When CoCu (R-3m) (at 10 GPa) is calculated with PBEsol, the density of states within about 0.2 eV of the Fermi level is 0.979 states/eV per atom, the mean Fermi velocity is 3.426 10⁵ m/s, the spin polarisation near the Fermi level is -63.61 % and the largest spin moment on one atom is 1.488 μB. When CdMoIr2 (P4/mmm, tetragonal) is calculated with PBEsol, the density of states within about 0.2 eV of the Fermi level is 0.548 states/eV per atom, the mean Fermi velocity is 6.109 10⁵ m/s, the shear modulus (Hill average) is 114.6 GPa, the Young's modulus (Hill average) is 296.1 GPa, the elastic constant C11 is 457.0 GPa and the elastic constant C12 is 101.1 GPa. When Ta5V2 (R-3m, rhombohedral) is calculated with LDA, the density of states within about 0.2 eV of the Fermi level is 1.491 states/eV per atom. We ran HSE06 on W5Cu (C2/m, monoclinic) and found that its density of states within about 0.2 eV of the Fermi level is 0.374 states/eV per atom. When KBaTa2O6 (Fm-3m) is calculated with r²SCAN, the density of states within about 0.2 eV of the Fermi level is 0.168 states/eV per atom, the shear modulus (Hill average) is 118.1 GPa, the Young's modulus (Hill average) is 296.9 GPa, the elastic constant C11 is 409.2 GPa, the elastic constant C12 is 100.6 GPa and the elastic constant C44 is 98.67 GPa. When Fe2RuAl3 (P4/mmm) is calculated with HLE17, the density of states within about 0.2 eV of the Fermi level is 0.626 states/eV per atom, the spin polarisation near the Fermi level is -53.47 % and the largest spin moment on one atom is 2.228 μB. When BaSrIn2 (R3m, rhombohedral) is calculated with r²SCAN, the density of states within about 0.2 eV of the Fermi level is 0.323 states/eV per atom, the mean Fermi velocity is 2.151 10⁵ m/s, the shear modulus (Hill average) is 12.25 GPa, the Young's modulus (Hill average) is 30.17 GPa, the elastic constant C11 is 42.34 GPa and the elastic constant C12 is 18.11 GPa. When Au6CuAl2 (C2/m, monoclinic) is calculated with HSE06, the density of states within about 0.2 eV of the Fermi level is 0.223 states/eV per atom. We ran AM05 on Sc2TaCo (Imm2, orthorhombic) (under biaxial strain of +2% in the (010) plane) and found that its density of states within about 0.2 eV of the Fermi level is 0.949 states/eV per atom and its mean Fermi velocity is 2.510 10⁵ m/s. When FeNi2Ga (P4/mmm, tetragonal) (at 2.5 GPa) is calculated with HSE06, the density of states within about 0.2 eV of the Fermi level is 0.231 states/eV per atom, the spin polarisation near the Fermi level is 9.07 % and the largest spin moment on one atom is 3.187 μB. When Mg2LuAu2Ga2 (R-3m, rhombohedral) (at the lattice parameters of Mg2ScAu2Ga2) is calculated with r²SCAN, the density of states within about 0.2 eV of the Fermi level is 0.320 states/eV per atom. When Nb2TaC2 (C2/c) is calculated with HSE06, the density of states within about 0.2 eV of the Fermi level is 0.285 states/eV per atom, the shear modulus (Hill average) is 150.2 GPa, the Young's modulus (Hill average) is 377.0 GPa, the Poisson's ratio (Hill average) is 0.255, the longitudinal speed of sound in a polycrystal is 6.734 km/s and the transverse speed of sound in a polycrystal is 3.861 km/s. We ran r²SCAN on NiAuPd3Al (P-6m2) (on the lattice of NiAuPd3In) and found that its density of states within about 0.2 eV of the Fermi level is 0.458 states/eV per atom. When Mg5Zn3 (Cmmm, orthorhombic) (at the lattice parameters of Mg5Au3) is calculated with r²SCAN, the density of states within about 0.2 eV of the Fermi level is 0.318 states/eV per atom. We ran MS2 on Fe3Ge (Fm-3m, cubic) (+1.5% strain along [111], no Poisson relaxation) and found that its density of states within about 0.2 eV of the Fermi level is 0.811 states/eV per atom, its mean Fermi velocity is 3.371 10⁵ m/s, its spin polarisation near the Fermi level is -30.66 %, its largest spin moment on one atom is 2.430 μB, its energy relative to the unstrained cell is 2.494 meV/atom and its uniaxial stress, positive in tension is 1.687 GPa. Experimentally, unstrained Fe3Ge (Pm-3m) has an ordered moment of 2.2 μB (for Fe, magnetization and Mossbauer spectroscopy). We ran r²SCAN on MoGa (R-3m) and found that its density of states within about 0.2 eV of the Fermi level is 0.573 states/eV per atom, its mean Fermi velocity is 6.155 10⁵ m/s and its energy relative to the I41/amd structure is -40.26 meV/atom. We ran AM05 on BaRh3Sn2 (P6/mmm, hexagonal) and found that its density of states within about 0.2 eV of the Fermi level is 0.368 states/eV per atom. When NiCu3O6 (Cmmm) is calculated with PBEsol, the density of states within about 0.2 eV of the Fermi level is 0.783 states/eV per atom, the spin polarisation near the Fermi level is -1.50 % and the largest spin moment on one atom is 0.543 μB. When V2B (I4/mcm, tetragonal) (at 20 GPa) is calculated with WC, the density of states within about 0.2 eV of the Fermi level is 0.582 states/eV per atom. When PtAu2AgIn2 (R3m, rhombohedral) (at 6 GPa) is calculated with MN15-L, the density of states within about 0.2 eV of the Fermi level is 0.341 states/eV per atom. When Cu2Se3 (R-3m, rhombohedral) is calculated with rMS-RPBEl, the density of states within about 0.2 eV of the Fermi level is 0.546 states/eV per atom. When V3Mn4Si (R-3m, rhombohedral) is calculated with MS-PBEl (remark: doubtful), the density of states within about 0.2 eV of the Fermi level is 0.408 states/eV per atom, the spin polarisation near the Fermi level is -92.89 % and the largest spin moment on one atom is 0.947 μB. We ran PBEsol on Cs2NaZnF6 (Fm-3m, cubic) (remark: doubtful: the average over energy may be far from the value at the Fermi level itself, and can even change the other way) and found that its density of states within about 0.2 eV of the Fermi level is 0.953 states/eV per atom. We ran r²SCAN on TiNbSi4 (F222, orthorhombic) (uniaxial strain ∥ [010]: -1.2%) and found that its density of states within about 0.2 eV of the Fermi level is 0.243 states/eV per atom, its energy relative to the unstrained cell is 2.251 meV/atom and its uniaxial stress, positive in tension is -3.926 GPa. We ran PBEsol on Mo5Ni2 (C2/m, monoclinic) (at 9 GPa) and found that its density of states within about 0.2 eV of the Fermi level is 0.801 states/eV per atom. When SnBiAs2 (R3m, rhombohedral) is calculated with HSE06, the density of states within about 0.2 eV of the Fermi level is 0.478 states/eV per atom and the mean Fermi velocity is 6.469 10⁵ m/s. We ran HSE06 on Hf2GeAs3 (P-4m2, tetragonal) and found that its density of states within about 0.2 eV of the Fermi level is 0.255 states/eV per atom. When PdSi2 (I4/mmm) is calculated with r²SCAN, the density of states within about 0.2 eV of the Fermi level is 0.409 states/eV per atom, the mean Fermi velocity is 7.618 10⁵ m/s and the energy relative to the C2/m structure is 250.6 meV/atom. When CeAuOS (Cmme, orthorhombic) is calculated with OFR2 (remark: doubtful: the run may have ended in a false, metastable or unconverged electronic or spin state), the density of states within about 0.2 eV of the Fermi level is 1.080 states/eV per atom, the spin polarisation near the Fermi level is 86.37 % and the largest spin moment on one atom is 0.789 μB. We ran PBEsol on Ir2SnPb7 (Cm, monoclinic) (under biaxial strain of +1% in the (001) plane) and found that its density of states within about 0.2 eV of the Fermi level is 0.454 states/eV per atom, its energy relative to the unstrained cell is 2.251 meV/atom and its mean in-plane stress, positive in tension is 1.361 GPa. When Sn3Si2 (R-3m, rhombohedral) (under biaxial strain of +1% in the (0001) plane) is calculated with r²SCAN, the density of states within about 0.2 eV of the Fermi level is 0.027 states/eV per atom, the energy relative to the unstrained cell is 2.270 meV/atom and the mean in-plane stress, positive in tension is 1.268 GPa. We ran SCAN on AgCu3 (C2/m, monoclinic) (under biaxial strain of -1.2% in the (001) plane) and found that its density of states within about 0.2 eV of the Fermi level is 0.270 states/eV per atom and its mean Fermi velocity is 10.91 10⁵ m/s.